DFT results

compound  space group  case  functional  remark  result  observed
CuInSiS4  I-4  (001) biaxial strain, ε = -1%  vdW-DF-cx  -  strain energy E_s 0.529 meV/atom; ⟨σ_∥⟩ (tension positive) -0.407 GPa  -
Pt2PdGa  P4/mmm  -  PET-OMat-S (machine-learned potential)  without LO-TO splitting  maximum zone-center phonon frequency (no LO-TO splitting) 214 cm^-1  -
Rh2AgGe  P4/mmm  -  DFT (PBEsol)  -  heat of formation -0.11 eV per atom  -
SbGa3P4  P3m1  -  r2SCAN meta-GGA  -  volume per atom 22.7 Å³ per atom  -
Ti2Ge  I4/mcm  -  DFT (PBEsol)  -  heat of formation -0.63 eV per atom  -
niobium diarsenide (NbAs2)  P6422  -  r2SCAN meta-GGA  without LO-TO splitting  maximum zone-center phonon frequency (no LO-TO splitting) 196 cm^-1  NbAs2 (monoclinic, C2/m): highest zone-centre phonon = 300 cm⁻¹ (single crystal, 10 K, polarized Raman scattering)
alpha-silver gallium oxide  R-3m  +4.5% [11-20]/[0001] shear strain  DFT (PBEsol)  -  strain energy E_s 1.246 meV/atom; shear stress τ 0.750 GPa  -
Cd2HgS2Te  Imm2  -  HISS  -  frequency of the lowest Γ-point optical mode (negative values denote imaginary frequencies) 36.11 cm^-1  -
VRuBi  F-43m  -  TASK  -  calculated minimum direct energy gap 1.241 eV  -
chromium tetraphosphide (CrP4)  Immm  -  DFT (PBEsol)  -  mass density 3.677 g/cm³; mean nearest-neighbour (NN) spacing 2.266 angstrom; unit-cell parameter a 3.374 angstrom; b-axis lattice constant 4.979 angstrom; lattice parameter c 9.459 angstrom; first-shell ⟨d⟩ at the P site 2.497 angstrom  -
EuNiZnAl2  I4mm  -  r2SCAN meta-GGA  -  magnetic moment 1.38 μ_B/atom  -
LiNbOsSn  F-43m  -  SevenNet-l3i5+D3(BJ) (machine-learned potential)  -  polycrystalline shear modulus in the Voigt-Reuss-Hill approximation 47.66 GPa; VRH Young's modulus 135.4 GPa; c11 307.6 GPa; c12 275.1 GPa; c44 94.15 GPa; ν_VRH 0.421  -